crystal, space group, method, remark, energy of formation [eV per atom], lab value
Ga7As3Sb4, "R3, rhombohedral", PBEsol+D3(BJ), doubtful: it includes the strain energy of another functional's geometry, -0.15, -
InAlO3, Pm-3m, r²SCAN, -, -2.14, -
RuRh4Ni5, P3m1, r²SCAN, doubtful, 0.10, -
MoSn3S6Se2, "C2/m, monoclinic", r²SCAN, -, -0.43, -
YSc2InN4, Pmmm, PET-OMat-S (machine-learned potential), -, -1.30, -
MnNiSn, P63/mmc, DFT-LDA, -, -0.02, -
Ti2CoPtSi2, R3m, OFR2, -, -0.52, -
Mn-Ag-Ga compound MnAg2Ga, "P4/mmm, tetragonal", PET-OMat-S (machine-learned potential), -, 0.08, -
AlGa3S4Br4, "Cm, monoclinic", r²SCAN, doubtful: it includes the strain energy of another functional's geometry, -1.06, -
zinc selenide ZnSe, "Fm-3m, cubic", RPA@r²SCAN, -, -0.59, ZnSe (F-43m): formation enthalpy = -38 kcal/mol (298 K)
KCaSbBr2Cl4, "C2, monoclinic", r²SCAN, -, -1.80, -
ScAuIn5, P4/mmm, r²SCAN+SOC, doubtful: it includes the strain energy of another functional's geometry, -0.29, -
Pb3Hg2S4Te, "Imm2, orthorhombic", WC, doubtful: it includes the strain energy of another functional's geometry, -0.31, -
Cu2C2N2TeSe, "P3m1, trigonal", SevenNet-l3i5 (machine-learned potential), -, 0.26, -
Hf3ZrC3N, "Amm2, orthorhombic", DFT-LDA, doubtful: it includes the strain energy of another functional's geometry, -1.34, -
Cs2ZnClI3, Immm, GGA-PBEsol, -, -1.35, -
Pt-Cu compound PtCu3, "Pmm2, orthorhombic", AM05, -, -0.07, "PtCu3 (Pm-3m): formation enthalpy = -43.19 kJ/mol (powder, direct synthesis calorimetry)"
InGa3N2As2, "P3m1, trigonal", AM05, -, -0.15, -
barium strontium lead oxide Ba3Sr2PbO6, "C2, monoclinic", MACE-MPA-0+D3(BJ) (machine-learned potential), -, -2.55, -
hafnium zirconium vanadium selenide HfZrVSe6, "R3, rhombohedral", MACE-MPA-0 (machine-learned potential), doubtful: it includes the strain energy of another functional's geometry, -1.07, -
Fe2MnPd, Fm-3m, GGA-PBEsol, -, 0.24, -
ZnHg3STe3, "R3m, rhombohedral", GGA-PBEsol, -, -0.17, -
NbRu5Si4, P4/mmm, HSE, -, -0.77, -
Mn5Co6Si, Immm, GGA-PBEsol, -, -0.15, -